Computed values

DFT-PBEsol run on Ni2MnSb (Pm-3m), biaxial ε∥ = -3.6%, (001) plane finished: density = 8.984 g/cm³, mean distance to the nearest neighbour = 2.518 Å, shortest distance from Ni to its first shell of neighbours = 2.423 Å, longest distance from Ni to its first shell of neighbours = 2.945 Å, strain normal to the (001) plane = 5.872 %
DFT-PBEsol run on BaZnGe2O6 (R-3), at the lattice parameters of SrZnGe2O6 finished: mean electron mass = 0.37 m_e
DFT-HSE06 run on Mg2Hg3S4Se (Imm2) finished: calculated smallest direct gap = 1.524 eV
DFT-r2SCAN run on Cs2AlGaC4O12 (P-1), -1% strain applied along the [100] axis finished: volume = 13.4 Å³/atom
DFT-r2SCAN run on Mo5WRu4 (P4/mmm) finished: volume = 15.0 Å³/atom
DFT-r2SCAN run on LaAu5 (F-43m) finished: energy of formation = -0.54 eV/atom
DFT-PBEsol run on hexagonal Mn5Ge3, biaxial ε∥ = +1.2%, (0001) plane finished: calculated band gap = 0.00 eV; vs expt.: unstrained Mn5Ge3 (P63/mcm): band gap = 0 eV (metallic, no gap)
MACE-MPA-0+D3(BJ) (machine-learned potential) run on ZnHgSSe (P3m1), -4.5% biaxial strain parallel to (10-10), zero out-of-plane strain finished: lowest optical phonon at the zone centre (negative if imaginary) = 20.32 cm⁻¹